formula, symmetry, method, average volume per atom [A^3/atom], observed
ordered Mg0.5Cd0.5GeP2, "I-4, No. 82", r2SCAN+rVV10, 22, -
AlReFe2, "P4/mmm, No. 123", r2SCAN, 13, -
NbZrSi, "P4/nmm, No. 129", r2SCAN, 18, -
jacutingaite (Pt2HgSe3), -, r2SCAN, 22, Pt2HgSe3 (C2/m): volume = 23.82 Å³/atom (diffraction)
Sn4Ti6Gd, "R-3m, No. 166", r2SCAN, 20, -
FeVO5P, "P-1, No. 2", r2SCAN+U, 11, -
sodium hexafluorotitanate (Na2TiF6), "P-31m, No. 162", r2SCAN, 13, Na2TiF6 (P-3m1): volume = 13.93 Å³/atom (diffraction)
Bi2Ni3S2, "R-3m, No. 166", r2SCAN, 18, Bi2Ni3S2 (C2/m): volume = 18.28 Å³/atom (diffraction)
AgSi2P3, "Cc, No. 9", r2SCAN, 19, -
Al6Ba2S11, "P1, No. 1", HSEsol, 23, -
Na2La2C3N12, "C2/m, No. 12", r2SCAN, 15, -
Ga4Ti3, "I4/mmm, No. 139", PBEsol, 16, -
ordered RbIn0.5Ga0.5H2, "Amm2, No. 38", r2SCAN, 22, -
Ni3Mg2P, "R-3m, No. 166", PBE, 13, -
Cs3ICl2, "P4/mmm, No. 123", r2SCAN+rVV10, 38, -
cadmium orthotellurate (Cd3TeO6), "P21/c, No. 14", HSE06, 13, -
ZnCaOSe, "P63mc, No. 186", r2SCAN, 19, -
IrK2H5, "Fmm2, No. 42", r2SCAN, 17, -
Be3Mo3Nb, "P-6m2, No. 187", r2SCAN+rVV10, 13, -
PdCoK2F6, "P4/m, No. 83", r2SCAN+U, 14, -
GaSi4P, P3m1, r2SCAN+rVV10, 20, -
K2Ba(OH)2S·6H2O, "P4mm, No. 99", r2SCAN+rVV10, 10, -
FeMoO4·H2O, C2/c, r2SCAN+U, 12, -
AlLiSiO4, "R3, No. 146", r2SCAN, 14, AlLiSiO4 (Pna21): volume = 11.54 Å³/atom (diffraction)
RuTlBrF5, "P21/m, No. 11", r2SCAN+rVV10, 17, -
WZn2HgN4, "Pmn21, No. 31", r2SCAN, 13, -
MnCuRb2Cl6, "Cmcm, No. 63", r2SCAN+U+rVV10, 24, -
rubidium tellurate (Rb2TeO4), "I-4, No. 82", r2SCAN, 26, -
AlPtSc, "Pnma, No. 62", r2SCAN, 17, -
GeCl, P-3m1, r2SCAN+rVV10, 28, -
TlCl, Pm-3m, HSE06+D3, 27, volume = 29.68 Å³/atom (diffraction)
chalcopyrite silver gallium sulfide, -, HSEsol, 21, volume = 21.30 Å³/atom (diffraction)